- HfBiCl, sheet, +2% biaxial strain in its plane: PBE mean distance to the nearest neighbour 2.796 Å, height between the outermost atoms 4.167 Å, shortest distance from Hf to its first shell of neighbours 2.625 Å, longest distance from Hf to its first shell of neighbours 2.625 Å
- rhombohedral Ti2SiN [R-3m], +0.75% (11-20) biaxial strain: r²SCAN theoretical band gap 0.00 eV
- rhombohedral SbScSe2Te [R3m]: PBE+D3(BJ) elastic constant C33 59.98 GPa, elastic constant C44 28.00 GPa, Poisson's ratio (Hill average) 0.233
- monoclinic AuFeZr2F11 [C2/m]: r²SCAN net magnetic moment 0.27 μB/atom
- cubic CdZn3Te4 [P-43m]: LDA shear modulus (Hill average) 20.51 GPa, Young's modulus (Hill average) 54.91 GPa, elastic constant C11 74.35 GPa, elastic constant C12 47.68 GPa, elastic constant C44 27.38 GPa
- trigonal W3MoS2Se6 [P3m1], -1% strain applied along the [1-100] axis: LDA theoretical smallest direct gap 1.081 eV
- rhombohedral CuGaOSe [R3m]: WC volume 16.4 Å³/atom
- cubic rubidium trifluorocadmate [Pm-3m], keeping the CsCdF3 lattice: PBE lowest optical phonon at the zone centre (negative if imaginary) 44.81 cm⁻¹, mean electronic relative permittivity 2.388, long-wavelength refractive index (mean over directions) 1.545, birefringence (extraordinary less ordinary index) 0.000
- antiperovskite CdCNi3 [Pm-3m]: MACE-MPA-0 (machine-learned potential) volume 11.5 Å³/atom
- 1T-nickel ditelluride [P-3m1]: rev-vdW-DF2 lowest optical phonon at the zone centre (negative if imaginary) 79.75 cm⁻¹
- trigonal YScInN3 [P3m1], [11-20]–[0001] shear strain: +2.4%: PBE (remark: doubtful) mean electron effective mass 0.49 m_e
- tetragonal HfZr2TiO8 [I-42m], +0.8% strain applied along the [001] axis: PBE (remark: doubtful) mean electron effective mass 3.00 m_e
- monoclinic SnPtTe4 [P2/m], -3% (010) biaxial strain: LDA (VWN) (remark: doubtful) density of states within about 0.2 eV of the Fermi level 0.413 states/eV per atom
- hexagonal Zr12MnCoTe4 [P-62m], +3% biaxial strain parallel to (0001), zero out-of-plane strain: LDA mean distance to the nearest neighbour 2.807 Å, shortest distance from Mn to its first shell of neighbours 2.579 Å, longest distance from Mn to its first shell of neighbours 2.579 Å
- wurtzite AlAs [P63mc]: PET-OMat-S (machine-learned potential) elastic constant C44 34.44 GPa
- rhombohedral PbSnSTe [R3m], +1.2% (0001) biaxial strain: PET-OMat-S (machine-learned potential) volume 30.2 Å³/atom
- MnP-type platinum monosilicide, +0.8% strain applied along the [001] axis: PBE longest distance from Si to its first shell of neighbours 2.884 Å, mean transverse strain -0.273 %
- orthorhombic RuTaO4 [Cmmm]: PBEsol volume 11.1 Å³/atom
- monoclinic InSc3O6 [Pm], under 2 GPa: r²SCAN longest distance from O to its first shell of neighbours 2.296 Å, change in volume -1.172 %
- B2S2Te [I41md]: WC (remark: doubtful) hole mass (harmonic mean over directions) 0.835 m_e
- trigonal GaB3N2P2 [P3m1]: PBE+D3(BJ) density of states within about 0.2 eV of the Fermi level 0.214 states/eV per atom
- rhombohedral In2Ga3PSb4 [R3m]: WC theoretical band gap 0.00 eV
- K3Sb [P63/mmc]: r²SCAN volume 43.0 Å³/atom; vs experiment: volume = 42.02 Å³/atom (diffraction)
- rutile-type vanadium difluoride, -1% (001) biaxial strain: HSE03 largest spin moment on one atom 2.730 μB
- orthorhombic Ti3ReS8 [Pmm2], keeping the Mo3ReS8 lattice: r2SCAN+D3(BJ) theoretical band gap 0.00 eV
- tetragonal VZrC2 [P4/mmm], keeping the HfZrC2 lattice: PBE net magnetic moment 0.06 μB/atom
- orthorhombic TiVW2N2 [C222_1], -2% (001) biaxial strain: r²SCAN density of states within about 0.4 eV of the Fermi level 0.391 states/eV per atom, energy relative to the unstrained cell 17.50 meV/atom, mean in-plane stress, positive in tension -12.27 GPa
- monoclinic Mg3Cd3Zn2S8 [C2/m], under 3 GPa: PET-OMat-S (machine-learned potential) volume 18.0 Å³/atom
- beta-tin-type indium monoantimonide [I-4m2], +1% biaxial strain parallel to (001), zero out-of-plane strain: r²SCAN density of states within about 0.2 eV of the Fermi level 0.394 states/eV per atom, mean Fermi velocity 12.45 10⁵ m/s, energy relative to the unstrained cell 2.171 meV/atom, mean in-plane stress, positive in tension 1.197 GPa
- hexagonal ScRe6Sn6 [P6/mmm]: r²SCAN (remark: doubtful: it includes the strain energy of another functional's geometry) formation energy 0.27 eV/atom
- hexagonal LiNa2CuSe2 [P-6m2], +1% (0001) biaxial strain: PW91 energy relative to the unstrained cell 1.362 meV/atom, mean in-plane stress, positive in tension 1.026 GPa
- KCoO2 [I-4], +0.75% biaxial strain in the (001) plane: PBEsol+U theoretical smallest direct gap 1.155 eV